[MACE-MPA-0 (machine-learned potential)] tetragonal Na4OBrI [I4mm]: mean atomic volume = 24.2 Å^3/atom
[DFT-HSE06] monoclinic BaAg2SiS2Te2 [C2], +2.4% (001) biaxial strain: computed band-gap energy = 1.77 eV
[r²SCAN+SOC] TaCr2 [Fd-3m]: DOS within ~0.2 eV of EF = 0.878 states/eV per atom
[mTASK] tetragonal LaPbO2Br [I4mm]: effective mass of electrons = 0.52 m₀
[DFT-PBEsol] SrSnO2 [Pmmn]: directionally averaged hole effective mass (harmonic mean) = 1.591 m₀
[B1WC] monoclinic YNaO2 [C2/m]: computed band-gap energy = 5.81 eV
[LAK] LuZrPSe [R3m]: mean atomic volume = 21.3 Å^3/atom
[DFT-PBEsol] cubic LiCo2Si [Fm-3m] (remark: without LO-TO splitting): maximum zone-center phonon frequency (no LO-TO splitting) = 555 cm-1
[BEEF-vdW] cubic yttrium niobate (YNbO4) [F-43m]: computed lowest direct bandgap = 4.050 eV; vs experiment: YNbO4 (monoclinic fergusonite, C2/c): band gap 4.55 eV (powder, UV-vis diffuse reflectance)
[DFT-r2SCAN] tetragonal Zr8AlGa [P4/m]: density = 6.385 g/cm³, mean nearest-neighbour (NN) spacing = 3.017 angstrom, lattice parameter a = 7.075 angstrom, unit-cell parameter c = 4.295 angstrom, mean distance d_avg of the 12 nearest atoms from the Ga site = 3.115 angstrom
[SevenNet-0 (machine-learned potential)] Au8Mn3Cu [C2/m]: mean atomic volume = 16.6 Å^3/atom
[MS0] triclinic GaPTe3Se [P1]: computed band-gap energy = 0.83 eV
[DFT-PBEsol] cubic LiTiPdIn [F-43m]: mean atomic volume = 15.5 Å^3/atom
[DFT-PBEsol] Pb3ZnSeTe3 [Pm] (remark: without LO-TO splitting): maximum zone-center phonon frequency (no LO-TO splitting) = 218 cm-1
[r²SCAN+D3(BJ)] trigonal SiBiS3 [P-31m]: effective mass of electrons = 0.45 m₀
[DFT-PBEsol] hexagonal Ti3Fe2Ga3 [P-62m]: C33 = 249.7 GPa, C44 = 87.63 GPa, Voigt-Reuss-Hill Poisson ratio ν_VRH = 0.273, polycrystalline longitudinal sound velocity = 6.154 km/s, vt (polycrystal) = 3.442 km/s, Debye temperature from elastic wave velocities = 473.7 K
[r²SCAN+D3(BJ)-ATM] rhombohedral Rb3ScAl2Sb3H3 [R3]: mean atomic volume = 27.8 Å^3/atom
[DFT-PBEsol] tetragonal HfTiAuCu [P4mm]: mean atomic volume = 16.4 Å^3/atom
[rSCAN] cubic HfPt3 [Pm-3m], in the unit cell of TiPt3: DOS within ~0.2 eV of EF = 0.063 states/eV per atom
[DFT-r2SCAN] monoclinic Sn6Si5Ge [Cm]: formation energy per atom = 0.10 eV/atom
[DFT-r2SCAN] monoclinic YInGe2O7 [C2]: lattice parameter a = 6.878 angstrom, b-axis lattice constant = 8.931 angstrom, unit-cell parameter c = 4.900 angstrom, density = 5.187 g/cm³, mean nearest-neighbour (NN) spacing = 1.828 angstrom, lattice angle β of the conventional cell = 101.4 °
[DFT-PBEsol] CaNiRuSi2 [I-4m2]: formation energy per atom = -0.73 eV/atom
[optB88-vdW] rhombohedral B2PSb [R3m], +2% strain along the [11-20] axis, no transverse cell relaxation: elastic strain energy = 4.640 meV per atom, σ (uniaxial, tension positive) = 4.870 GPa
[SevenNet-0 (machine-learned potential)] tetragonal TaPdNi2Ge2 [P4mm]: C44 = 2.72 GPa, Voigt-Reuss-Hill Poisson ratio ν_VRH = 0.462, polycrystalline longitudinal sound velocity = 4.367 km/s, vt (polycrystal) = 1.158 km/s, Debye temperature from elastic wave velocities = 162.3 K
[DFT-PBEsol] Ga5AlPAs5 [P3m1]: directionally averaged hole effective mass (harmonic mean) = 0.134 m₀, Hill shear modulus = 43.06 GPa, E_VRH = 107.7 GPa, C11 = 135.2 GPa, C12 = 46.76 GPa
[PET-OMAD-S (machine-learned potential)] Cu7Si [Fm-3m], -0.5% uniaxial strain along [110]: lowest zone-centre optic mode frequency (negative when imaginary) = 88.20 cm-1
[DFT-r2SCAN] tetragonal YRu2B2 [I4/mmm]: C33 = 191.5 GPa, C44 = 23.46 GPa, Voigt-Reuss-Hill Poisson ratio ν_VRH = 0.302, polycrystalline longitudinal sound velocity = 5.398 km/s, vt (polycrystal) = 2.876 km/s, Debye temperature from elastic wave velocities = 390.1 K
[DFT-r2SCAN] monoclinic Cu10SnGe [C2/m], at 6 gigapascals (remark: without LO-TO splitting): maximum zone-center phonon frequency (no LO-TO splitting) = 261 cm-1
[DFT-r2SCAN] orthorhombic Rb3Li2I5 [Imm2], in the unit cell of Cs3Li2I5: mean nearest-neighbour (NN) spacing = 3.244 angstrom, mean distance d_avg of the 8 nearest atoms from the Rb site = 3.987 angstrom
[HISS] cubic cadmium oxide (CdO) [Fm-3m], +0.8% (001) biaxial strain (remark: without LO-TO splitting): maximum zone-center phonon frequency (no LO-TO splitting) = 284 cm-1; vs experiment: unstrained CdO (rocksalt, Fm-3m): highest zone-centre phonon 262 cm⁻¹ (infrared measurements)
[PET-OMAD-S (machine-learned potential)] tetragonal SrMg2InSn [I4mm]: formation energy per atom = -0.41 eV/atom
[DFT-r2SCAN] monoclinic MnRe2FeB4 [Pm]: DOS within ~0.4 eV of EF = 0.492 states/eV per atom, spin polarization ratio near the Fermi energy = -10.71 %, maximum phonon frequency at Γ (simulation cell) = 738.4 cm-1, largest single-site spin moment (m_max) = 2.609 μB, enthalpy of mixing ΔH_mix from the Pm end members Mn3FeB4 and Re3FeB4 = -13.23 meV per atom